Within DFT-PBEsol, NbPdGa (No. 187) is found to have a C13 of 118.0 GPa, a C33 of 258.3 GPa, a C44 of 59.34 GPa, a ħω_p (directional average) of 3.051 eV, a free-carrier plasma energy in the ab plane of 2.574 eV and an unscreened plasma frequency along c of 3.832 eV.
wurtz-stannite AgCd₂GaSe₄ (No. 31) was studied in r2SCAN+D4, where its calculated Eg equals 1.02 eV. As measured, it has a band gap of 1.7 eV (293 K, optical absorption edge).
Within DFT-PBEsol, LaSi₂TaO₈ (No. 119) is found to have a K0 of 194 GPa.
W₂MnRu (No. 225) was studied in HSE12 (remark: doubtful: the cell isn't fully relaxed), where its mean atomic volume equals 14.8 Å³/atom.